Computed values

* wurtzite indium(III) arsenide in No. 186, +1% biaxial strain in the (11-20) plane, other dimensions held: PET-OMat-S (machine-learned potential) lowest optical phonon at the zone centre (negative if imaginary) 42.33 cm⁻¹
* LaScO3 in P3m1: PBEsol lowest optical phonon at the zone centre (negative if imaginary) 133.7 cm⁻¹, mean electronic relative permittivity 5.078, long-wavelength refractive index (mean over directions) 2.253, birefringence (extraordinary less ordinary index) -0.053 [lab value: LaScO3 (Pnma): refractive index 2.15 (film, ellipsometry at 400 nm)]
* ordered Zr0.5Ti0.5O2 in No. 65, +1.5% uniaxial strain along [001]: PET-MAD-S 1.6+D3(BJ) (machine-learned potential) lowest optical phonon at the zone centre (negative if imaginary) -216.8 cm⁻¹
* ZnMg2O3 in No. 164: rigid-ion Morse (force field) lowest optical phonon at the zone centre (negative if imaginary) 157.4 cm⁻¹
* ThB6 in Pm-3m, -0.8% biaxial strain in the (001) plane: r2SCAN lowest optical phonon at the zone centre (negative if imaginary) 183.9 cm⁻¹
* Zr2TiHfO8 in No. 121: PBEsol lowest optical phonon at the zone centre (negative if imaginary) 100.8 cm⁻¹, mean electronic relative permittivity 5.671, long-wavelength refractive index (mean over directions) 2.381, birefringence (extraordinary less ordinary index) -0.149
* palmierite-type strontium orthovanadate, +2.4% uniaxial strain along [0001]: PBEsol lowest optical phonon at the zone centre (negative if imaginary) -73.91 cm⁻¹, mean electronic relative permittivity 3.913, long-wavelength refractive index (mean over directions) 1.978, birefringence (extraordinary less ordinary index) 0.010
* cubic BaZrO3 in Pm-3m, at 5 GPa: BLYP lowest optical phonon at the zone centre (negative if imaginary) 100.6 cm⁻¹
* barium aluminum tantalate (Ba2AlTaO6) in No. 123, -2% biaxial strain in the (001) plane: PBEsol lowest optical phonon at the zone centre (negative if imaginary) 107.6 cm⁻¹, mean electronic relative permittivity 4.962
* ScAgCs2Cl6 in No. 225: MACE-MPA-0 (machine-learned potential) lowest optical phonon at the zone centre (negative if imaginary) 41.13 cm⁻¹
* B2NP in No. 187: PBE+D3(BJ) lowest optical phonon at the zone centre (negative if imaginary) -222.2 cm⁻¹
* SrKBr3 in No. 127: PET-OMAD-S (machine-learned potential) lowest optical phonon at the zone centre (negative if imaginary) -39.27 cm⁻¹